Simulation summary

[HSE06] ZnInAsSe (space group R3m): computed minimum direct energy gap = 1.02 eV
[HSE06] Ca4Sb2O9 (space group P-3c1): computed minimum direct energy gap = 4.94 eV
[HSE06] Ca2GeO4 (space group Fd-3m): computed minimum direct energy gap = 4.15 eV, crystallographic density D_x = 3.98 g/cm³, decomposition energy (negative if stable) = 166 meV atom⁻¹ [expt.: Ca2GeO4 (α): density 3.62 g/cm³]
[HSE06] ordered Mg0.75Cd0.25Te (space group P-4m2): computed minimum direct energy gap = 2.77 eV [expt.: Mg0.75Cd0.25Te (alloy, F-43m): band gap 2.8 eV (film)]
[HSE06+D3] Ag2GeS3 (space group Cmc21): computed minimum direct energy gap = 1.95 eV, computed E_g (with SOC) = 1.76 eV, crystallographic density D_x = 4.94 g/cm³, decomposition energy (negative if stable) = 8 meV atom⁻¹ [expt.: smallest direct gap 2.13 eV (powder, UV-vis diffuse reflectance), optical gap 2.04 eV (extrapolated as for an indirect gap, at an unstated temperature, by diffuse reflectance, on a polycrystalline sample), density 4.828 g/cm³ (orthorhombic, calculated from lattice parameters, X-ray)]
[HSE06] Ag2Zn(CO3)2 (space group R-3): computed minimum direct energy gap = 3.53 eV, computed E_g (with SOC) = 3.08 eV, crystallographic density D_x = 5.33 g/cm³, decomposition energy (negative if stable) = 39 meV atom⁻¹
[HSE06] LuSF (space group R-3m): computed minimum direct energy gap = 4.31 eV, computed E_g (with SOC) = 3.31 eV
[r²SCAN] Ca2SiB2O7 (space group P-421m): computed minimum direct energy gap = 6.75 eV